formula	space group	system	functional	result	lab value
Bi4As3Te	Pm	-	r²SCAN+rVV10	density 8.43 g/cm³; energy above competing phases 66 meV/atom; cohesive energy 2.74 eV/atom; states at Fermi level 0.38 per eV per atom	-
YBi3Si6O18	P3	-	r²SCANh	formation energy -2.67 eV/atom	-
BaCrTeO6	C2	-	r²SCAN+U	formation energy -2.08 eV/atom	-
Mn2SiS4	Pnma	-	PBEsol	bulk modulus 56 GPa	-
Hf3CN2	Immm	-	r2SCAN	adsorption energy of F by r2SCAN -2.473 eV	-
orthorhombic AlAgO2	-	-	HSE06	theoretical band gap 2.37 eV	optical gap 2.8 eV (give or take 0.1, at an unstated temperature, by diffuse reflectance, on a powder)
cubic CdCsBr3	-	-	HSE06	theoretical band gap 1.94 eV	CdCsBr3 (P63/mmc): optical gap 4.1 eV (experimental value quoted from earlier work)
CaBi2Nb2O9	Cmc21	-	r2SCAN	volume 13.4 Å³/atom	-
ZrIrBe	Pmma	-	r2SCAN	magnetic moment 0.00 μB/atom	-
Cs2GeCl6	Fm-3m	-	G0W0@r²SCAN (with r²SCAN's spin-orbit coupling added)	theoretical least direct gap by G0W0 with spin-orbit coupling 5.00 eV; theoretical excess of the least direct gap over the band gap by G0W0 with spin-orbit coupling 0.00 eV	-
GeSbTe3	R-3	-	r²SCAN+rVV10	shear modulus 15 GPa; Young's modulus 37 GPa	-
indium gallium oxide (InGaO3)	R-3	-	r2SCAN	formation energy -1.93 eV/atom	-
InGeSe3	R-3	(0001) surface	r2SCAN	surface energy 0.04 J/m2	-
calcium ruthenium boride (CaRu4B4)	P4_2/n	(110) surface	the study of adsorption in HSE06 (starting from r²SCAN's structures)	adsorption energy of H by HSE06 -0.905 eV	-
CuGePS	R3m	-	HSE06	volume 18.9 Å³/atom	-
Tl2SiS3	P-1	(010) surface	the study of adsorption in HSE06+D4 (starting from r²SCAN+rVV10's structures)	adsorption energy of CO by HSE06+D4 -0.20 eV	-